DFT results

## Nb-V-Au compound NbVAu8 [Cmmm]
r2SCAN+D3(BJ) results
average volume per atom: 17 Å³ per atom

## InB3N2Sb2 [P-4m2]
DFT (PBEsol) results
average volume per atom: 14 Å³ per atom

## PdCu2Ag [P4/mmm]
DFT-LDA results
average volume per atom: 13 Å³ per atom

## Be2SnGeP4 [I-4]
SOGGA11 results
average volume per atom: 19 Å³ per atom

## ZrSe2 (zirconium selenide) [Pbca]
MACE-MPA-0 (machine-learned potential) results
average volume per atom: 23 Å³ per atom

## Sc6P3TeSe2 [C2/m]
r2SCAN+D3(BJ)-ATM+SOC results
average volume per atom: 20 Å³ per atom

## TiNbB4 (titanium niobium boride) [Pmma], (2,2) superlattice
rVV10 results
average volume per atom: 9 Å³ per atom

## NbTi5C3N3 [P4mm]
GFN1-xTB (tight binding) results
average volume per atom: 9 Å³ per atom

## zircon-type LuVO4 [I41/amd], +1% uniaxial strain along [110]
r2SCAN meta-GGA results
average volume per atom: 13 Å³ per atom
measured: unstrained LuVO4 (I41/amd): volume = 12.80 Å³/atom (298 K, diffraction)

## CdZn2TeSe2 [Cm]
DFT-LDA results
average volume per atom: 25 Å³ per atom

## Ba4Pd2CuAuP4 [Imm2]
PET-OMat-S (machine-learned potential) results
average volume per atom: 25 Å³ per atom

## Sc6AsPS4 [C2/m]
DFT (PBEsol) results
average volume per atom: 18 Å³ per atom

## Na4AuBr3 (sodium gold bromide) [Cmmm]
PET-OMAD-S (machine-learned potential) results
average volume per atom: 26 Å³ per atom

## Li-Ag-Cu compound Li5AgCu4 [Cmmm]
DFT (PBEsol) results
average volume per atom: 13 Å³ per atom

## In4NAs3 [P3m1], at 6 GPa
AM05 results
average volume per atom: 23 Å³ per atom

## CrIr3 [Pm-3m], +1% uniaxial strain along [111]
DFT (PBEsol) results
average volume per atom: 14 Å³ per atom